DFT results

LiNbO3-type ZnTiO3 in R3c, Rh substituting for Zn, 1 in 8
functional: HSE06
remark: doubtful: the run may have ended in a false, metastable or unconverged electronic or spin state
computed widest band gap in the vicinity of the Fermi level: 2.665 eV
computed ε(lowest unoccupied) − ε(highest occupied): 0.000 eV
maximum atom-resolved spin moment: 0.543 μ_B
measured: undoped ZnTiO3 (R-3): band gap 3.1 eV

tetragonal scheelite BiVO₄, Bi-site Zr, 1 of 4 replaced
functional: r2SCAN
total spin magnetic moment of the cell: 1 μ_B
maximum atom-resolved spin moment: 0.733 μ_B

MgTaPd6 in P4/mmm, neutral Ta vacancy, 32-atom cell, from the pure elements
functional: r2SCAN
defect formation energy: 3.82 eV

Mg₆Ga₂N in Fm3̄m, (111) facet, 19.8 Å thick
functional: LDA
work function: 4.01 eV

Au₈Ag₃Al₂ in Cmmm
functional: PBEsol
density of states within about 0.4 eV of the Fermi energy: 0.303 states/eV per atom

B₆P₃AsSb₂ in Cm, neutral As on the B site (next to 1 P), 36-atom supercell, elemental reference states
functional: HSE06
remark: doubtful: it includes the strain energy of another functional's geometry
defect formation energy: 3.78 eV

hexagonal LiO in P63/mmc, Ge substituting for Li (site 2 of 2), 1 in 16
functional: LDA
computed widest band gap in the vicinity of the Fermi level: 2.372 eV
computed ε(lowest unoccupied) − ε(highest occupied): 0.000 eV
measured: undoped LiO (P63/mmc): optical gap 3.0 eV (powder, 295 K, UV/Vis diffuse reflectance)

Hf₄GeSi in I422, (100) facet, 13.1 Å thick
functional: v2-sregTM
density of states within about 0.2 eV of the Fermi energy: 0.612 states/eV per atom

FeCo₂Ga in Fm3̄m, Fe-site Mn, 1 of 8 replaced
functional: PET-OMat-S (machine-learned potential)
substitution energy E_sub: -0.17 eV

Ba₅SrTiO₈ in Immm
functional: r2SCAN
V/N: 19.6 Å^3/atom

Rb2Pd3S4 in Fddd, (010) surface, 8.0 Å film
functional: PBEsol
surface energy per unit area: 0.88 J/m2

CsNa2As in Pmmn, neutral As vacancy, 32-atom cell, from the pure elements
functional: HSE06
remark: doubtful: it includes the strain energy of another functional's geometry
defect formation energy: 2.94 eV

Mg₂CoWO₆ in R3, neutral Li interstitial, 40-atom supercell, elemental reference states
functional: HSE06
defect formation energy: 0.04 eV

ZrCo₄Au in F4̄3m, Co-site Pt, 1 of 16 replaced
functional: r2SCAN
lattice parameter a: 6.905 angstrom
mean dopant-site bond length (CN = 6): 2.548 angstrom
lattice volume change on a per-atom basis: 1.967 %

MgCd₂Sc₆In₃ in C2/m
functional: PET-MAD-S 1.6 (machine-learned potential)
ΔHf: -0.41 eV atom⁻¹

RuIrCo3, (010) film, about 7 Å thick (on the ordered crystal's own axes), with Ni for the outermost Co
functional: r2SCAN
magnetization M: 1.12 Bohr magnetons per atom